DFT results

cotunnite-type lead bromide (Pnma), structure relaxed with r2SCAN+rVV10 by DD-RSH-CAM with spin-orbit coupling → calculated Eg^dir 4.14 eV [lab value: optical gap = 3.97 eV (8 K, polarized reflectance)]